crystal, symmetry, system, theory, remark, result, experiment
orthorhombic Ca2CdO3, No. 71, -, HSE06, -, theoretical band gap 2.15 eV, -
orthorhombic BN, No. 42, shear strain of +4.5% between the [001] and [100] directions, r²SCAN+rVV10, -, energy relative to the unstrained cell 20.36 meV/atom; shear stress 16.26 GPa, -
monoclinic Sb3AsO2S4, No. 8, -, r²SCAN+D3(BJ), -, highest zone-centre vibration of the computed cell 699.9 cm⁻¹, -
monoclinic Y4Zr2C5N, No. 8, -, PBEsol, -, volume 14.5 Å³/atom, -
trigonal SrCa2Sb2, No. 164, -, PBEsol, -, hole mass (harmonic mean over directions) 0.410 m_e; shear modulus (Hill average) 17.13 GPa; Young's modulus (Hill average) 43.70 GPa; elastic constant C11 59.75 GPa; elastic constant C12 27.06 GPa, -
tetragonal Ti2Pt2Ni2InAl, No. 115, uniaxial [001] strain of -0.5%, SevenNet-0 (machine-learned potential), -, "energy relative to the unstrained cell 0.043 meV/atom; uniaxial stress, positive in tension -0.182 GPa", -
rhombohedral MgGeO3, No. 155, lattice fixed to that of MgSiO3, PBEsol, -, lowest optical phonon at the zone centre (negative if imaginary) 243.5 cm⁻¹, -
monoclinic Rb5AgC2O6F2, No. 6, -, LDA, -, mean electron effective mass 0.68 m_e, -
Be2Cd3Te5, I-4m2, -, TASK, -, hole mass (harmonic mean over directions) 0.302 m_e, -
monoclinic Ca6SeSTe4, No. 12, -, PBE0, -, theoretical band gap 2.92 eV, -
rock salt PbTe, No. 225, uniaxial [111] strain of +3.6%, SG4, without LO-TO splitting, highest zone-center phonon frequency 52 cm-1, "unstrained PbTe (rocksalt, Fm-3m): highest zone-centre phonon 25.81 cm⁻¹ (single crystal, 100 K, inelastic neutron scattering)"
trigonal Cd5HgSe4Te2, No. 156, uniaxial [11-20] strain of +4.5%, PBEsol, without LO-TO splitting, highest zone-center phonon frequency 188 cm-1, -
monoclinic K2S2O5, No. 11, "-2.25% biaxial strain in (001), no Poisson relaxation", PET-MAD-S 1.6+D3(BJ) (machine-learned potential), without LO-TO splitting, highest zone-center phonon frequency 1166 cm-1, -
tetragonal CaY2SnN, No. 123, -, PET-MAD-S 1.6 (machine-learned potential), without LO-TO splitting, highest zone-center phonon frequency 390 cm-1, -
orthorhombic Mn2ZnGaGe2, No. 63, -, MACE-MPA-0 (machine-learned potential), -, formation energy -0.11 eV/atom, -
rhombohedral Ni3Si2, No. 166, -, RPA@PBEsol, doubtful: it includes the strain energy of another functional's geometry, formation energy -0.37 eV/atom, "Ni3Si2 (orthorhombic, Cmc21): formation enthalpy -224 kJ/mol (298 K)"
trigonal In2NP, No. 156, "(0001) biaxial strain, ε = +1.5%", SevenNet-0+D3(BJ) (machine-learned potential), -, lowest optical phonon at the zone centre (negative if imaginary) 26.85 cm⁻¹, -
cubic Mg6HfO8, No. 225, -, LDA+U, doubtful, hole mass (harmonic mean over directions) 1.859 m_e, -
Al5PSb4, I-4, -2.4% biaxial strain in the (001) plane, r2SCAN, without LO-TO splitting, highest zone-center phonon frequency 408 cm-1, -
cubic CrRu3, No. 221, -, WC, -, density of states within about 0.4 eV of the Fermi level 1.171 states/eV per atom, -
tetragonal VMnGa, No. 107, lattice fixed to that of VMnAl, optB88-vdW, -, theoretical band gap 0.00 eV, -
monoclinic Mg2Cd4TeSSe4, No. 12, -, HSE06, -, volume 22.6 Å³/atom, -
tetragonal Al2AsBi, No. 122, -, LDA, doubtful: it includes the strain energy of another functional's geometry, formation energy -0.18 eV/atom, -
monoclinic BaTaNbO6, No. 8, uniaxial [001] strain of +0.75%, r2SCAN, -, theoretical band gap 4.11 eV, -
tetragonal Sr2AlO3H, No. 107, pressure: 3 GPa, r2SCAN, -, theoretical band gap 4.32 eV, -
Mg3HfTi2Ir3Ga3, Imm2, -, TM, doubtful, hole mass (harmonic mean over directions) 0.664 m_e, -
InAu2AsTe4, P1, -, PBEsol, -, volume 30.3 Å³/atom, -
tetragonal Sc2HfPd, No. 123, -, PET-OMat-S (machine-learned potential), -, formation energy -0.40 eV/atom, -
Ba4TeSI2, P2/m, -, PBEsol, without LO-TO splitting, highest zone-center phonon frequency 190 cm-1, -
Na3ScO3, Pm-3m, -, r²SCAN0, -, theoretical band gap 4.62 eV, -
La5Au, P4/mmm, -, r2SCAN, -, density of states within about 0.4 eV of the Fermi level 1.358 states/eV per atom, -
AlGa3N2P2, P3m1, on the lattice of AlGa3N2As2, PBEsol, "doubtful: differences from other cells or methods may come from unequal k-meshes, smearings or other settings; without LO-TO splitting", highest zone-center phonon frequency 584 cm-1, -